Simulation summary

Calculations on Ba2CaWO6 [C2/m, monoclinic] (uniaxially strained by +1% along [001]) with PBEsol (remark: without LO-TO splitting) yield a highest zone-center phonon frequency of 809 cm⁻¹. In the lab, unstrained Ba2CaWO6 (I4/m) shows a highest zone-centre phonon of 834 cm⁻¹ (powder, Raman).
Calculations on γ-InSe [R3m, rhombohedral] (uniaxially strained by -3% along [1-100]) with PBEsol+D3(BJ) (remark: without LO-TO splitting) yield a highest zone-center phonon frequency of 240 cm⁻¹. As measured, unstrained InSe (gamma (layered), R3m) has a highest zone-centre phonon of 227 cm⁻¹ (Raman).
With HSE12s, we obtain for Si2S3O [C2] (+3% biaxial strain in the (010) plane, other dimensions held) (remark: without LO-TO splitting) a highest zone-center phonon frequency of 989 cm⁻¹.
Calculations on fluorite-type PtSn2 [Fm-3m, cubic] (+1.2% (110) biaxial strain) with PET-OMAD-S (machine-learned potential) (remark: without LO-TO splitting) yield a highest zone-center phonon frequency of 144 cm⁻¹.
With rVV10, we obtain for W2SeS2Te [Cm, monoclinic] (remark: without LO-TO splitting) a highest zone-center phonon frequency of 391 cm⁻¹.
With PBEsol, we obtain for Mo6PtIr [Pm-3, cubic] (remark: without LO-TO splitting) a highest zone-center phonon frequency of 274 cm⁻¹.
Calculations on CsAcSSe [R3m, rhombohedral] with r²SCAN (remark: without LO-TO splitting) yield a highest zone-center phonon frequency of 204 cm⁻¹.
With PBEsol, we obtain for Ca4Se2BrCl3 [Cm] (remark: without LO-TO splitting) a highest zone-center phonon frequency of 267 cm⁻¹.